We ran rev-vdW-DF2 on SnC₂N₂Se₂ (space group P1̄, triclinic) and found that its mean atomic volume is 21.2 Å3/atom.
We ran r2SCAN+D3(BJ) on Al₃B₃N₅Sb (space group Cm, monoclinic) and found that its mean atomic volume is 14.6 Å3/atom.
When Fe2Pt3Pd2 (space group C2/m) is calculated with DFT (r2SCAN), the mean atomic volume is 14.5 Å3/atom.
We ran DFT-PBEsol on ZrBaN₂ (space group I4̄2d, tetragonal) and found that its mean atomic volume is 18.9 Å3/atom.
We ran r2SCAN+D3(BJ) on CeHI2 (space group R3m) and found that its mean atomic volume is 29.2 Å3/atom.
We ran DFT-PBEsol on Ti₃Zr₃C₂N₄ (space group Pmm2, orthorhombic) (+1.2% uniaxial strain along [010]) and found that its mean atomic volume is 10.9 Å3/atom.
When YPo (space group Fm3̄m, cubic) is calculated with DFT-PBEsol, the mean atomic volume is 30.5 Å3/atom. Experiment gives it a volume of 30.53 Å³/atom (diffraction).
When V2WN3 (space group P3) (-1% biaxial strain in the (0001) plane) is calculated with DFT-PBEsol, the mean atomic volume is 9.5 Å3/atom.
When SrNaSb (space group P6₃/mmc, hexagonal) (+0.5% uniaxial strain along [1-100]) is calculated with rSCAN, the mean atomic volume is 32.0 Å3/atom.
When Na2ScInCl6 (space group R3) (R3 order with 38% unlike pairs) is calculated with DFT-PBEsol, the mean atomic volume is 26.4 Å3/atom.
When NbAs₂ (space group C2/m, monoclinic) (-3% biaxial strain in the (100) plane) is calculated with DFT (r2SCAN), the mean atomic volume is 17.4 Å3/atom. Experimentally, unstrained NbAs2 (C2/m) has a volume of 18.01 Å³/atom (295 K, diffraction).
We ran rev-vdW-DF2 on Re₂Pt₂Se₅Te₃ (space group P3m1, trigonal) and found that its mean atomic volume is 22.6 Å3/atom.
When Ti₃SbO₂ (space group P3̄m1, trigonal) (at 12 GPa) is calculated with DFT (r2SCAN), the mean atomic volume is 12.1 Å3/atom.
We ran DFT-PBEsol on Y4AsP2Sb (space group Cmmm) and found that its mean atomic volume is 24.1 Å3/atom.
We ran DFT (r2SCAN) on Zn₄CdO₅ (space group Immm, orthorhombic) (+1.5% uniaxial strain along [010]) and found that its mean atomic volume is 10.6 Å3/atom.
When Zn₅Cu₄ (space group I4/mmm, tetragonal) is calculated with DFT (r2SCAN), the mean atomic volume is 12.7 Å3/atom.
When Ta₇Nb (space group P4/mmm, tetragonal) is calculated with DFT-PBEsol, the mean atomic volume is 17.7 Å3/atom.
When SbB3N4 (space group Cm) is calculated with DFT (r2SCAN), the mean atomic volume is 9.9 Å3/atom.
When Al2GaP2As (space group Immm) (at 10 GPa) is calculated with DFT (r2SCAN), the mean atomic volume is 15.7 Å3/atom.
We ran PET-OMat-S (machine-learned potential) on Ca₂GeTe₄ (space group P2₁/m, monoclinic) and found that its mean atomic volume is 33.2 Å3/atom.
When SnTi₂Sr₂O₈ (space group C2/m, monoclinic) is calculated with DFT (r2SCAN), the mean atomic volume is 13.9 Å3/atom.
When NbVNi12In2 (space group I4/mmm) is calculated with PET-OMat-S (machine-learned potential), the mean atomic volume is 12.4 Å3/atom.
We ran LAK on HfAg₂SO₆ (space group Fm3̄m, cubic) (at 10 GPa) and found that its mean atomic volume is 10.2 Å3/atom.
When ferroelectric thiourea (CH₄N₂S) (at 4 GPa) is calculated with rVV10, the mean atomic volume is 8.9 Å3/atom.
When Al₂CrMo₃C₂ (space group P3m1, trigonal) is calculated with DFT-PBEsol, the mean atomic volume is 12.5 Å3/atom.
When As (space group R3̄m, rhombohedral) is calculated with rev-vdW-DF2, the mean atomic volume is 27.7 Å3/atom. Experimentally, As (Cmce) has a volume of 22.13 Å³/atom (diffraction).
We ran DFT-PBEsol on BaTiPb2O6 (space group P4mm) and found that its mean atomic volume is 14.5 Å3/atom.
We ran DFT-PBEsol on wurtzite-derived BeSiN₂ (+1.5% biaxial strain in the (001) plane) and found that its mean atomic volume is 8.6 Å3/atom. In the lab, unstrained BeSiN2 (Pna21) shows a volume of 8.36 Å³/atom (diffraction).
When SnAl₄SiTe₂ (space group I4̄, tetragonal) (+2% biaxial strain in the (001) plane) is calculated with DFT (r2SCAN), the mean atomic volume is 28.9 Å3/atom.
We ran rVV10 on PtNbSTe₃ (space group P3m1, trigonal) and found that its mean atomic volume is 26.3 Å3/atom.
When Os3O6Br5Cl (space group Fmm2) (-1% uniaxial strain along [100]) is calculated with r2SCAN+D3(BJ), the mean atomic volume is 20.4 Å3/atom.
When ThSi2-type YSi₂ (space group I4₁/amd, tetragonal) is calculated with DFT (LDA), the mean atomic volume is 18.4 Å3/atom. In experiments on YSi2 (P6/mmm), the volume is 17.71 Å³/atom (diffraction).